MnAs3 (space group Im-3); r²SCAN; magnetic moment 0.00 μB per atom
TiTa4Nb4 (301) surface (space group I4/mmm); r²SCAN+rVV10; surface formation energy 2.59 J/m2
Nb2Be3Al (space group P63/mmc); r²SCAN; bulk modulus B_0 160 GPa
Sc4MgPt5 (space group P4/mmm); r²SCAN; bulk modulus B_0 145 GPa
Cu2GaAlTe4 (space group I-4); r²SCAN; r2SCAN electronic dielectric constant 9.99
Ba3SrSn4O12 (space group Pmmm); r²SCAN; average volume per atom 13.9 A^3/atom
YPdSi (021) surface (space group Pmmn); r²SCAN; surface formation energy 1.23 J/m2
Hf3TiC4 (space group R-3m); r²SCAN; ΔE_f -1.03 eV/atom
MoPd2 (space group Immm); r²SCAN; calculated band-gap energy 0.00 eV
Tl3NbSe4 (space group I-43m); HSE; calculated minimum direct energy gap 2.61 eV
Ni2PtSi (space group P4/mbm); r²SCAN; bulk modulus B_0 231 GPa
Ca3PdV12O32 (space group P-1); HSE; ΔE_f -2.50 eV/atom
Ba2TaS4 (space group I4/mmm); r²SCAN+rVV10; magnetic moment 0.00 μB per atom
TmMn2O5 (space group Pbam); r²SCAN+U; shear modulus G 94 GPa; Young's modulus E 241 GPa
W2GaC (space group P63/mmc); r²SCAN; bulk modulus B_0 226 GPa
double perovskite Sr2ZnMoO6 (112) surface (space group I4/m); the study of adsorption in HSE06 (starting from r²SCAN's structures); HSE06 adsorption energy of OH 0.61 eV
CaBe8Cd7Sn16P32 (space group P-4); r²SCANh; average volume per atom 22.6 A^3/atom
Ti3Mn2Hg (space group P4/mmm); r²SCAN; ΔE_f -0.13 eV/atom
ThRu2P2 (space group Pnma); r²SCAN; shear modulus G 117 GPa; Young's modulus E 293 GPa
CaV2O6 (space group C2/m), ion: H, by: interstitial, directions: 1; a search for hops corrected in HSE06 (with a learned potential, which alone relaxed some or all structures); HSE06 migration barrier of interstitial H along the lowest-energy path 0.454 eV
GdScO3 (space group Pnma); r²SCAN (on a learned potential's structures, which DFT didn't relax again where its forces were small, with any size correction from that potential's own relaxations); lowest energy barrier for long-range migration of interstitial Cu 0.366 eV
Ge2Te3 (0001) surface (space group P-31m); r²SCAN+rVV10; surface formation energy 0.18 J/m2
Sr2Ag5In3 (space group Ibam); r²SCAN; ΔE_f -0.29 eV/atom
BiScO4 (space group P2/c); r²SCAN+rVV10; bulk modulus B_0 153 GPa
SrCu2Zn9 (space group I41/amd); r²SCAN; average volume per atom 15.5 A^3/atom
TiCuAl (space group Amm2); r²SCAN; ρ_calc 5.28 g/cm^3; energy above the lowest-energy combination of other phases 35 meV/atom; cohesive energy of the solid 4.42 eV/atom; density of states at the Fermi level 0.43 per eV per atom
Ni2Mn3O8 (space group Pmn21); r²SCAN+U+rVV10; magnetic moment 0.38 μB per atom
mu-Ta6Fe7; r²SCAN; highest magnetic moment on any atom 2.60 Bohr magnetons; net magnetization 0.00 T; modulus of the electron spin polarization P(E_F) 0.00 %; energetic preference for ferromagnetism over the lowest-lying alternative ordering -16 meV per magnetic atom
Lu2Si2O7 (space group P43212); r²SCAN; ΔE_f -3.48 eV/atom
LaBiO3 (space group R3c); B3LYP; magnetic moment 0.00 μB per atom
Ba3In2O6 (space group I4/mmm); G0W0 with spin-orbit coupling; calculated band-gap energy 2.49 eV [experiment: band gap = 2.8 eV (tetragonal, powder)]
Cu2HgSiS4 (space group Pmn21); r²SCANh; calculated minimum direct energy gap 1.45 eV; calculated band gap including spin-orbit coupling 1.45 eV; ρ_calc 5.23 g/cm^3; energy above the lowest-energy combination of other phases -23 meV/atom [experiment: density = 5.218 g/cm³ (wurtz-stannite, 300 K, X-ray)]